{"compound": "27R-CSi", "system": "(0001) biaxial strain, ε = +0.8%", "experiment": "unstrained CSi (27-layer polytype, R3m): volume 10.34 Å³/atom (diffraction)", "method": "PBEsol", "volume per atom [Å³ per atom]": 10.5}
{"compound": "Pd₂SrZr", "space_group": "P4/mmm, #123", "method": "rMS-RPBEl", "volume per atom [Å³ per atom]": 22.5}
{"compound": "PbFCl-type BiBrO", "experiment": "volume 20.64 Å³/atom (diffraction)", "method": "PBEsol", "volume per atom [Å³ per atom]": 21.0}
{"compound": "PbGe2", "space_group": "I41/amd", "method": "optPBE-vdW", "volume per atom [Å³ per atom]": 30.5}